Computed values

We ran HSE06@PBE on sodium thioarsenate (Na3AsS4) in P-42_1c ((100) plane strained biaxially by +2.4%) and found that its computed bandgap energy is 2.58 eV.
We ran HSE06@PBE on stishovite (silica) in P4_2/mnm and found that its computed bandgap energy is 7.51 eV. In the lab, it shows an optical gap of 8.75 eV (single crystal, 290 K, optical absorption threshold).
We ran HSE06@PBE on SnGeS2 in P21/m and found that its computed bandgap energy is 1.25 eV.
When WSSe in R3m (in the ReSSe lattice) is calculated with RPBE, the computed bandgap energy is 0.95 eV. In experiments on WSSe (R3m), the optical gap is 1.84 eV (film, 1 layer, photoluminescence band centre).
We ran hybrid DFT (HSE06) on ordered Sn0.25Si0.75 in R3m ((0001) plane strained biaxially by +4.5%) and found that its computed bandgap energy is 0.49 eV.
We ran DFT (PBE) on Ba3Hf2SnO9 in Pmmm (on the lattice of Ba3Ti2SnO9) and found that its computed bandgap energy is 3.14 eV.
When Ru3RhCo2Al6 in Cmmm (+1.6% biaxial strain in (001), no Poisson relaxation) is calculated with r2SCAN+rVV10, the computed bandgap energy is 0.00 eV.
When CaSrSn2O6 in P4/mmm (3 GPa) is calculated with HSE06@PBE, the computed bandgap energy is 3.64 eV.
When CuAu-ordered Ga0.5Al0.5As in P-4m2 ((001) plane strained biaxially by +2%) is calculated with DFT (PBEsol), the computed bandgap energy is 0.75 eV.
When ordered Ga0.75Al0.25N in Pm (-2.25% biaxial strain in (001), no Poisson relaxation) is calculated with GW (G₀W₀@PBE), the computed bandgap energy is 4.07 eV. Experimentally, Ga0.75Al0.25N (alloy, amorphous) has an optical gap of 4.1 eV (film, from transmission cutoff near 300 nm, UV-visible transmission).
We ran PBE+D3(BJ) on Ge2SiN4 in P2_1/m (+1.5% biaxial strain in (001), no Poisson relaxation) and found that its computed bandgap energy is 2.62 eV.
We ran optB88-vdW on Cu2ZnGeTe4 in I-42m (+2.4% biaxial strain in the (001) plane) and found that its computed bandgap energy is 0.00 eV.
When anti-K2NiF4-type Sr4Sb2O is calculated with WC, the computed bandgap energy is 0.97 eV.
We ran GFN1-xTB (tight binding) on TaW3S7Se in P3m1 ((0001) plane strained biaxially by +1.5%) and found that its computed bandgap energy is 0.00 eV.
When ordered Ge0.25Si0.75 in R3m is calculated with GFN1-xTB (tight binding), the computed bandgap energy is 0.33 eV.
When Ge2As2Te5 in P-3m1 (+1.5% uniaxial strain along [11-20]) is calculated with rev-vdW-DF2 (remark: doubtful: the k-points may have missed a band edge, or a crossing of bands), the computed bandgap energy is 0.24 eV.